formula; space group; case; theory; cell volume per atom [A^3/atom]; measured
Zr4AgCu; P4/mmm; -; DFT (PBEsol); 19.6; -
InY5N6; P2/m; +0.8% (010) biaxial strain; DFT (PBEsol); 14.2; -
Sc2S3; Immm; -; DFT (r2SCAN); 21.6; -
AgPO3; C2/m; -; DFT (r2SCAN); 10.9; AgPO3 (P21/c): volume = 13.24 Å³/atom (293 K, diffraction)
CuSr2O3; Immm; +1.2% (001) biaxial strain; SevenNet-0 (machine-learned potential); 15.1; unstrained CuSr2O3 (Immm): volume = 14.54 Å³/atom (diffraction)
Cd3STe2; P3m1; -; DFT (PBEsol); 30.8; -
AlCu2BSe4; I-4; -; SevenNet-l3i5+D3(BJ) (machine-learned potential); 19.0; -
LaIrAl3; I4mm; -; DFT (LDA); 19.5; -